CoO2Pd delafossite (uniaxial [1-100] strain of +0.75%) was studied in LDA, where its theoretical band gap equals 0.00 eV. In the lab, unstrained CoO2Pd (R-3m) shows a band gap of 0 eV (a metal, no gap).
Within GW (G₀W₀@r2SCAN), wurtzite-derived BeN2Si (+1.6% isotropic strain within the (001) plane) is found to have a theoretical band gap of 7.03 eV.
TiGaSi (Cmcm) (at 9 GPa) was studied in HSE06, where its theoretical band gap equals 0.00 eV.
Within TASK, InS (R-3m, #166) (-2% isotropic strain within the (0001) plane) is found to have a theoretical band gap of 2.28 eV. In the lab, unstrained InS (β, orthorhombic, Pnnm) shows a band gap of 2.07 eV (indirect).
Within revTPSS, AcScTeO6 (P312) (+2% uniaxial strain along [0001]) is found to have a theoretical band gap of 3.14 eV.
AsCaLi (P4/nmm, #129) was studied in GW (G₀W₀@PBEsol), where its theoretical band gap equals 1.76 eV.
Within r2SCAN+SOC, rutile SnO2 (P42/mnm) (-1.2% biaxial strain in the (100) plane) is found to have a theoretical band gap of 1.92 eV. When unstrained SnO2 (P42/mnm) is measured, the band gap is 3.6 eV (300 K, optical).
CaMgSe2 (P4/mmm, #123) was studied in HSE06, where its theoretical band gap equals 2.13 eV.
Within rSCAN, MoCu2 (I4/mmm) (on the lattice of NbCu2) is found to have a theoretical band gap of 0.00 eV.
Within HSE06, orthorhombic BaSi2 (uniaxial [001] strain of +1%) is found to have a theoretical band gap of 1.37 eV. As measured, unstrained BaSi2 (orthorhombic BaSi2 type, Pnma) has a band gap of 1.3 eV (300 K, indirect).
Ag3Bi6Ni2Pt (R-3, #148) (+0.5% isotropic strain within the (0001) plane) was studied in optB88-vdW, where its theoretical band gap equals 0.00 eV.
B2NP (Pmn21, #31) (P = 6 GPa) was studied in PBEsol+D3(BJ) (remark: doubtful: the gap is so narrow that the bands may be crossed or inverted), where its theoretical band gap equals 0.04 eV.
BaOSeZn (P63mc, #186) (at the lattice parameters of BaZnOS) was studied in DD-r2SCANH+SOC, where its theoretical band gap equals 4.00 eV.
Within HSE06, AlNbO4 (P21/c, #14) is found to have a theoretical band gap of 3.24 eV.
Within HSE06, BaSc2Y (P4/mmm, #123) is found to have a theoretical band gap of 0.00 eV.
Within BEEF-vdW, ordered SrCaMgAs0.5P1.5 (Cm, #8) (+2.25% [001]/[010] shear strain) is found to have a theoretical band gap of 1.25 eV.
Within AM05, ordered In0.25Al0.75P0.25As0.75 (Pmm2, #25) is found to have a theoretical band gap of 1.25 eV.
Within HSE06+D3(BJ), Br2Cl6I3Sb (P-1, #2) (P = 1.5 GPa) is found to have a theoretical band gap of 2.06 eV.
Sr2PbSnO6 (P21/c) (at 12 GPa) was studied in rev-vdW-DF2, where its theoretical band gap equals 1.81 eV.
Within DSH, Rb2PdBr4 (I4/mmm) is found to have a theoretical band gap of 4.79 eV.
ordered MgIn1.5Ga0.5O4 (R-3m, #166) was studied in optB88-vdW, where its theoretical band gap equals 2.06 eV.
PtSnSr (P4/nmm, #129) was studied in r2SCAN+SOC, where its theoretical band gap equals 0.00 eV.
GaGe3SbTe6 (R3m, #160) was studied in LDA, where its theoretical band gap equals 0.00 eV.
Within LMBJ, ordered In0.75Ga0.25P0.5Sb0.5 (C2, #5) (+2% isotropic strain within the (100) plane) is found to have a theoretical band gap of 0.64 eV.
ordered Sn0.125Si0.875 (R3m, #160) (-3% isotropic strain within the (0001) plane) was studied in LDA, where its theoretical band gap equals 0.00 eV.
BaCa2P2 (P-3m1, #164) (uniaxial [11-20] strain of +3%) was studied in PBEsol, where its theoretical band gap equals 1.33 eV.
Mg5ZnTe2SSe3 (P1) was studied in HSE06, where its theoretical band gap equals 3.17 eV.
Within MS-PBEl, MgYAu2Cd2 (P-3m1) (+1% biaxial strain in the (0001) plane) is found to have a theoretical band gap of 0.00 eV.
InLuZn (P-62m, #189) (at the lattice parameters of MgLuZn) was studied in HISS (remark: doubtful: it relaxed to a cell whose proportions differ from the given one's by over 8%), where its theoretical band gap equals 0.00 eV.
CsAgCdO2 (C2/m) (on the lattice of CsNaCdO2) was studied in HSE06, where its theoretical band gap equals 1.37 eV.
Cl2O2W (Pmc21, #26) was studied in LDA, where its theoretical band gap equals 2.02 eV. Experiment gives Cl2O2W (Cc) a band gap of 2.8 eV (UV-vis diffuse reflectance).
ordered Cd0.2Hg0.8Te (Imm2, #44) was studied in mTASK (remark: doubtful: so small a gap may close between the k-points), where its theoretical band gap equals 0.07 eV. Experiment gives Cd0.2Hg0.8Te (alloy, F-43m) a band gap of 0.16 eV (298 K, optical absorption).